As2Ta [C2/m] by PBEsol => mass density 10.35 g cm⁻³, mean NN distance 2.595 angstrom, a 9.345 angstrom, b-axis length 3.372 angstrom, lattice parameter c 7.753 angstrom, lattice angle β of the conventional cell 119.7 deg; vs lab value: density = 10.34 g/cm³ (NbAs2 type, X-ray density, X-ray diffraction), a = 9.338, b = 3.385, c = 7.757 Å (monoclinic NbAs2-type, single crystal, 300 K, single-crystal X-ray diffraction, on the paper's own axes)
N2ScTi [P4/mmm] by PET-OMAD-S (machine-learned potential) => atomic volume 10.1 Å³/atom